At the SevenNet-l3i5+D3(BJ) (machine-learned potential) level, Sc4YN5 [#12] (remark: without LO-TO splitting) shows a highest zone-center phonon frequency of 621 cm-1.
At the PET-MAD-S 1.6 (machine-learned potential) level, Sr4AlNbO8 [#12] (remark: without LO-TO splitting) shows a highest zone-center phonon frequency of 760 cm-1.
According to MACE-MPA-0 (machine-learned potential), ordered CuGa0.5Al0.5O2 [#164] ((10-10) in-plane biaxial strain of +3.6%, no out-of-plane cell relaxation) (remark: without LO-TO splitting) has a highest zone-center phonon frequency of 637 cm-1.
According to PBEsol, In2PSb [P-4m2] (remark: without LO-TO splitting) has a highest zone-center phonon frequency of 277 cm-1.
At the PBEsol+D3 level, trigonal tellurium (remark: without LO-TO splitting) shows a highest zone-center phonon frequency of 128 cm-1. Experiment gives it a highest zone-centre phonon of 141.1 cm⁻¹ (hexagonal (trigonal) tellurium, Raman).
At the MACE-MPA-0 (machine-learned potential) level, Li2MgC2O6 [#148] (remark: without LO-TO splitting) shows a highest zone-center phonon frequency of 1380 cm-1.
At the PBEsol level, α-PbO2-type titanium dioxide (-1.5% axial strain in the [001] direction) (remark: without LO-TO splitting) shows a highest zone-center phonon frequency of 809 cm-1. Experiment gives unstrained TiO2 (rutile, P42/mnm) a highest zone-centre phonon of 826 cm⁻¹ (Raman-active B2g mode).
At the PBEsol level, β-lithium aluminide ((001) in-plane biaxial strain of +1.5%, no out-of-plane cell relaxation) (remark: without LO-TO splitting) shows a highest zone-center phonon frequency of 356 cm-1.
At the EAM (force field) level, AlTaCo6 [#123] (remark: without LO-TO splitting) shows a highest zone-center phonon frequency of 324 cm-1.
At the PET-OMAD-S (machine-learned potential) level, a sheet of GeBi2Te4 (+0.5% in-plane biaxial strain) (remark: without LO-TO splitting) shows a highest zone-center phonon frequency of 171 cm-1.
At the PBEsol level, Sr2CaMoO6 [#87] (remark: without LO-TO splitting) shows a highest zone-center phonon frequency of 793 cm-1.
At the MACE-MPA-0 (machine-learned potential) level, Ba2HfO4 [#139] (remark: without LO-TO splitting) shows a highest zone-center phonon frequency of 522 cm-1.
According to PET-OMat-S (machine-learned potential), NaAgH2S2 [#49] (remark: without LO-TO splitting) has a highest zone-center phonon frequency of 2612 cm-1.
At the PET-MAD-S 1.6 (machine-learned potential) level, Hg2ZnS2Se [#8] (remark: without LO-TO splitting) shows a highest zone-center phonon frequency of 298 cm-1.
At the PET-OMat-S (machine-learned potential) level, tin diselenide [#227] (with the lattice vectors of SnS2) (remark: without LO-TO splitting) shows a highest zone-center phonon frequency of 238 cm-1.
According to PET-MAD-S 1.6 (machine-learned potential), cubic BaTiO3 [Pm-3m] (-2.4% biaxial strain in the (001) plane, other dimensions held) (remark: without LO-TO splitting) has a highest zone-center phonon frequency of 499 cm-1. Measurements on unstrained BaTiO3 (P4mm) find a highest zone-centre phonon of 515 cm⁻¹ (single crystal, Raman).
At the r2SCAN+D4 level, In2PAs [P3m1] (remark: without LO-TO splitting) shows a highest zone-center phonon frequency of 331 cm-1.
At the PET-OMat-S (machine-learned potential) level, LaHf3Bi5 [#189] (remark: without LO-TO splitting) shows a highest zone-center phonon frequency of 151 cm-1.
At the SevenNet-l3i5 (machine-learned potential) level, Pb8S2Se3Te3 [Pmm2] (remark: without LO-TO splitting) shows a highest zone-center phonon frequency of 201 cm-1.
At the SevenNet-l3i5 (machine-learned potential) level, SrAl2PbO6 [#123] (remark: without LO-TO splitting) shows a highest zone-center phonon frequency of 648 cm-1.
According to PBE, hexagonal delafossite YCuO2 (pressurized to 9 GPa) (remark: without LO-TO splitting) has a highest zone-center phonon frequency of 758 cm-1.
At the SevenNet-0 (machine-learned potential) level, Cu3Au2Ag3Sn4 [#10] (remark: without LO-TO splitting) shows a highest zone-center phonon frequency of 178 cm-1.
According to MACE-MPA-0 (machine-learned potential), Li3Mg [#225] (remark: without LO-TO splitting) has a highest zone-center phonon frequency of 333 cm-1.
At the r2SCAN level, ordered Si0.5Ge0.5 [#1] (remark: without LO-TO splitting) shows a highest zone-center phonon frequency of 447 cm-1. When Si0.5Ge0.5 (diamond-type random alloy, Fd-3m) is measured, the highest zone-centre phonon is 490 cm⁻¹ (film, 300 K, Raman scattering).
According to PBE+D4, BaK3 [Fm-3m] (remark: without LO-TO splitting) has a highest zone-center phonon frequency of 82 cm-1.
At the PBEsol level, tetragonal germania (+2% axial strain in the [100] direction) (remark: without LO-TO splitting) shows a highest zone-center phonon frequency of 807 cm-1. In the lab, unstrained GeO2 (rutile-type, P42/mnm) shows a highest zone-centre phonon of 873 cm⁻¹ (300 K, micro-Raman spectroscopy).
According to PET-OMAD-S (machine-learned potential), Ru5Pt3 [#25] (remark: without LO-TO splitting) has a highest zone-center phonon frequency of 226 cm-1.
According to MACE-MPA-0 (machine-learned potential), RhCoAl2 [#123] (+0.75% axial strain in the [100] direction) (remark: without LO-TO splitting) has a highest zone-center phonon frequency of 349 cm-1.
At the PET-OMat-S (machine-learned potential) level, Ru3Nb2N5 [#166] (remark: without LO-TO splitting) shows a highest zone-center phonon frequency of 520 cm-1.
According to LDA, 2H beta-gallium selenide (remark: without LO-TO splitting) has a highest zone-center phonon frequency of 313 cm-1. Experimentally, GaSe (P63/mmc) has a highest zone-centre phonon of 306.4 cm⁻¹ (hexagonal layered (beta), single crystal, Raman scattering).
At the PET-OMat-S (machine-learned potential) level, ScTaH2 [#47] (remark: without LO-TO splitting) shows a highest zone-center phonon frequency of 1487 cm-1.
According to RPBE, BVC2 [#186] (remark: without LO-TO splitting) has a highest zone-center phonon frequency of 795 cm-1.